Calculated properties

Formula & Symmetry & System & Theory & Remark & Result & measured \\
\hline
Ir$_5$Ti$_6$W & Cmmm, No. 65 & - & SevenNet-0 (machine-learned potential) & doubtful: it relaxed to a cell whose proportions differ from the given one's by over 8% & ΔE$_f$ -0.80 eV per atom & - \\
MoNi$_4$V & Pmmm, No. 47 & 1:1 superlattice & r2SCAN & - & θ$_D$^el 481.6 K & - \\
BiNbO4 & P2/c & - & MACE-MPA-0 (machine-learned potential) & - & volume per atom 13.6 Å³ per atom & BiNbO4 (P-1): volume 13.55 Å³/atom (diffraction) \\
CoMn$_6$Ni & P-6m2, No. 187 & 1:1 superlattice & PBEsol & - & ΔE$_f$ -0.03 eV per atom & - \\
CoFeTa$_4$ & I422, No. 97 & - & EAM (force field) & - & volume per atom 15.7 Å³ per atom & - \\
InSb$_2$Se & - & 2D sheet & mBEEF & - & computed VBM–CBM gap 0.00 eV & - \\
GaLaNPd & P4/nmm, No. 129 & - & PBEsol & - & volume per atom 17.1 Å³ per atom & - \\
ordered Hf$_2$AuAl$_{0.5}$In$_{0.5}$ & P4/nmm, No. 129 & 2:2 superlattice & PBEsol & - & volume per atom 18.9 Å³ per atom & - \\
wurtzite MgO & P63mc & - & optB86b-vdW & - & bulk modulus B$_0$ 115 GPa & MgO (phase not stated): bulk modulus 156 GPa (isothermal, Murnaghan fit to 94.1 GPa, diamond anvil compression) \\
Ag2BrI & - & sheet, two layers, parallel, I over a hollow & SCAN & doubtful & valence band maximum below the vacuum level 6.33 eV & - \\
silver aluminium sulfide & P3m1, No. 156 & - & HSE06 & - & ΔE$_f$ -0.83 eV per atom & - \\
ordered YSi$_{1.5}$Ge$_{1.5}$ & Amm2, No. 38 & 1:1 superlattice & MACE-MPA-0 (machine-learned potential) & - & ΔE$_f$ -0.39 eV per atom & - \\
AuCu$_2$GaS$_2$Se$_2$ & P-42m, No. 111 & 2:2 superlattice & PBEsol+DMFT & - & max. long-lived d moment (PM state) 0.015 μB; largest instantaneous d-shell magnetic moment 0.392 μB; quasiparticle mass enhancement 1.005 & - \\
CsErS2 & R-3m & - & HSE06 & - & computed VBM–CBM gap 2.98 eV & - \\
Co$_4$GaMn$_2$Si & P4/nmm, No. 129 & 2:2 superlattice & r2SCAN & - & magnetization M 1.15 Bohr magnetons per atom & - \\
InMg$_2$Rh$_3$ & P4/mmm, No. 123 & - & HSE06 & - & mean density of states in a window of roughly ±0.4 eV centred on E$_F$ 0.323 states/eV per atom & - \\